crystal & symmetry & system & functional & remark & result & experiment \\
\hline
xenotime-type scandium arsenate & - & - & PBEsol & - & static k value 13.2 & - \\
ZrSi$_3$O$_8$ & C2, no. 5 & - & MACE-MPA-0 (machine-learned potential) & - & volume per atom 18.2 A^3/atom & - \\
thallium hexachlorostannate & Fm-3m, no. 225 & ε$_{biax}$ = -1.2% in the (001) plane & r2SCAN & - & density 4.941 g/cm^3; ⟨d$_{NN}$⟩ 2.677 Å; shortest Cl–neighbor distance in the first coordination shell 2.438 Å; longest Cl–X distance (X = first-shell neighbor) 2.451 Å; lattice strain Δd/d$_0$ of the (001) planes 1.271 % & - \\
MgZnO2 & P3m1 & - & vdW-DF-cx & - & calculated minimum direct band gap 1.699 eV & MgZnO2 (alloy, P63mc): band gap 4.5 eV (film) \\
Ge$_5$Si$_7$ & P3m1, no. 156 & under uniaxial strain of +2% in the [1-100] direction, other dimensions fixed & Tersoff (force field) & - & strain energy E$_s$ 4.300 meV/atom; uniaxial stress (tension positive) 3.239 GPa & - \\
rhombohedral antimony & R-3m, no. 166 & - & r2SCAN & doubtful & D(E) averaged from about 0.2 eV below to about 0.2 eV above E$_F$ 0.053 states/eV per atom; ΔE relative to Pm-3m -80.26 meV/atom & - \\
cubic perovskite KZnF3 & Pm-3m & - & PBE & - & min. optical phonon freq. at Γ (imag. as negative) 114.1 1/cm; mean clamped-ion dielectric constant 2.375; long-wavelength refractive index n$_∞$ averaged over polarisation directions 1.541; signed birefringence (n$_ε$ − n$_ω$) 0.000 & electronic permittivity 2.17 (single crystal, infrared reflectivity at room temperature), refractive index 1.53 (at 589 nm) \\
Ba3Mn2O8 & R-3m & - & r2SCAN+rVV10 & - & magnetization M 0.31 μB/atom & - \\
ordered CdS$_{0.5}$Te$_{0.5}$ & R3m, no. 160 & under uniaxial strain of +2% in the [1-100] direction & PBEsol & - & mean transverse normal strain -0.691 % & - \\
TaCrC2 & R-3m & on the lattice of TaWC2 & AM05 & - & magnetization M 0.45 μB/atom & - \\
Al2PBi & R-3m & -2.4% biaxial strain in the (0001) plane & PBE & - & D(E$_F$) 0.392 states/eV per atom; average v$_F$ 11.04 10⁵ m/s & - \\
CuAu-ordered Ga$_{0.5}$Al$_{0.5}$As & P-4m2, no. 115 & under uniaxial strain of +2% in the [001] direction & GFN1-xTB (tight binding) & - & min. optical phonon freq. at Γ (imag. as negative) 57.55 1/cm & - \\
Ni$_2$Ti$_2$ZrSi$_3$ & Pm, no. 6 & - & vdW-DF & - & volume per atom 15.4 A^3/atom & - \\
cadmium sulphide & P6$_3$mc, no. 186 & - & PET-MAD-S 1.6 (machine-learned potential) & - & volume per atom 25.4 A^3/atom & CdS (F-43m): volume 24.81 Å³/atom (diffraction) \\
RbCaInP2 & P-4m2 & +2.4% biaxial strain in the (001) plane & PBEsol & - & lattice strain Δd/d$_0$ of the (001) planes -1.311 % & - \\
Ti2ZnSn & Pmmm & - & PBEsol & - & ΔE$_f$ -0.30 eV/atom & - \\
AlSnCoRu & P4mm, no. 99 & - & optB88-vdW & - & magnetization M 0.09 μB/atom & - \\
Nb2Mo4IrPt & Pm & +1.6% uniaxial strain along [010] & PET-OMAD-S (machine-learned potential) & - & strain energy E$_s$ 4.073 meV/atom; uniaxial stress (tension positive) 5.190 GPa & - \\
In5ScN6 & P31m & - & LDA & - & density 6.534 g/cm^3; ⟨d$_{NN}$⟩ 2.112 Å; lattice parameter a 6.062 Å; lattice parameter c 5.615 Å; mean distance d$_{avg}$ of the 4 nearest atoms from the Sc site 2.079 Å & - \\
ScSi2NbO8 & I-4m2 & - & r2SCAN & doubtful: it includes the strain energy of another functional's geometry & ΔE$_f$ -3.19 eV/atom & - \\
tetragonal calcium titanate perovskite & - & under uniaxial strain of -1% in the [110] direction & r2SCAN & - & lattice parameter a 5.349 Å; lattice parameter c 7.816 Å; density 4.038 g/cm^3; ⟨d$_{NN}$⟩ 2.041 Å; shortest O–neighbor distance in the first coordination shell 1.934 Å; longest O–X distance (X = first-shell neighbor) 1.954 Å & unstrained CaTiO3 (perovskite, Pnma): density 4.01 g/cm³ (specific gravity); unstrained CaTiO3 (tetragonal, I4/mcm): a = 5.498, c = 7.783 Å (high-temperature phase, between 1498 and 1634 K) \\
barium nickel fluoride & Cmc2$_1$, no. 36 & under uniaxial strain of -0.75% in the [100] direction & PBEsol & - & largest on-site spin moment 1.683 Bohr magnetons; strain energy E$_s$ 0.275 meV/atom; uniaxial stress (tension positive) -0.759 GPa & BaNiF4 (Cmc21): ordered moment 2 μB (for Ni, roughly, at 4.2 K, by neutron diffraction, on a powder) \\
MoPF & P-6m2, no. 187 & - & LDA & - & magnetization M 0.04 μB/atom & - \\
α-AuO$_2$F$_6$ & - & ε$_{biax}$ = +3% in the (001) plane & rev-vdW-DF2 & - & volume per atom 13.2 A^3/atom & unstrained AuO2F6 (P-1): volume 13.27 Å³/atom (diffraction) \\
Hf$_2$Si$_4$CGe$_5$ & P3m1, no. 156 & - & PBEsol & - & volume per atom 19.0 A^3/atom & - \\
NbHf$_3$O$_8$ & P-4m2, no. 115 & at 6 GPa & PW91 & doubtful & D(E) averaged from about 0.4 eV below to about 0.4 eV above E$_F$ 0.261 states/eV per atom & - \\
MoW3Se8 & - & sheet, +2% biaxial strain in its plane & PBEsol & - & calculated band gap E$_g$ 1.41 eV & - \\
ordered W$_{0.5}$Mo$_{0.5}$Se$_2$ & P-6m2, no. 187 & ε$_{biax}$ = +3% in the (0001) plane & PET-OMat-S+D3(BJ) (machine-learned potential) & - & volume per atom 20.8 A^3/atom & - \\
CuPt-ordered GaP$_{0.5}$As$_{0.5}$ & - & - & PBEsol & - & density 4.771 g/cm^3; ⟨d$_{NN}$⟩ 2.380 Å & - \\
Ge$_2$Sb$_2$S$_5$ & Cm, no. 8 & - & r2SCAN & - & density 4.068 g/cm^3; ⟨d$_{NN}$⟩ 2.452 Å; lattice parameter a 12.66 Å; lattice parameter b 5.482 Å; lattice parameter c 8.946 Å; lattice angle β of the conventional cell 133.8 degrees & - \\
SO3 & R-3c & - & PBE0@PBE & - & calculated band gap E$_g$ 3.77 eV & - \\
KTO & R-3, no. 148 & - & LDA & - & calculated minimum direct band gap 4.477 eV & KTaO3 (Pm-3m): smallest direct gap 4.15 eV (295 K, spectroscopic ellipsometry) \\